Simulation summary

## In₄ZnCdO₈ (F4̄3m)
SevenNet-0 (machine-learned potential) results
Voigt–Reuss–Hill shear modulus: 42.44 GPa
Young's modulus (Voigt–Reuss–Hill average): 114.9 GPa
C11: 171.1 GPa
C12: 110.2 GPa
C44: 53.01 GPa
Poisson's ratio (Voigt–Reuss–Hill average): 0.353

## Cu₃Ru (Pmmm)
PET-OMat-S (machine-learned potential) results
Voigt–Reuss–Hill shear modulus: 53.89 GPa
Young's modulus (Voigt–Reuss–Hill average): 145.9 GPa
Poisson's ratio (Voigt–Reuss–Hill average): 0.353
vL (polycrystal): 4.953 km/s
shear sound speed (polycrystalline): 2.358 km/s
elastic Debye temperature θD: 340.3 K

## tin dioxide (Pbcn), fixed PbO₂ cell
PET-OMat-S (machine-learned potential) results
Voigt–Reuss–Hill shear modulus: 57.81 GPa
Young's modulus (Voigt–Reuss–Hill average): 133.6 GPa
Poisson's ratio (Voigt–Reuss–Hill average): 0.155
vL (polycrystal): 4.944 km/s
shear sound speed (polycrystalline): 3.159 km/s
elastic Debye temperature θD: 424.8 K
experimental value: unstrained SnO2 (P42/mnm): shear modulus 98 GPa (polycrystal, ultrasonic), Young's modulus 263 GPa (298 K), Poisson's ratio 0.29 (298 K); unstrained SnO2 (cassiterite, P42/mnm): transverse speed of sound 3.4 km/s; unstrained SnO2 (rutile, P42/mnm): longitudinal speed of sound 7.02 km/s, Debye temperature 563 K

## Co4HfZrSi4 (C2/m)
PET-OMat-S (machine-learned potential) results
Voigt–Reuss–Hill shear modulus: 99.03 GPa
Young's modulus (Voigt–Reuss–Hill average): 251.0 GPa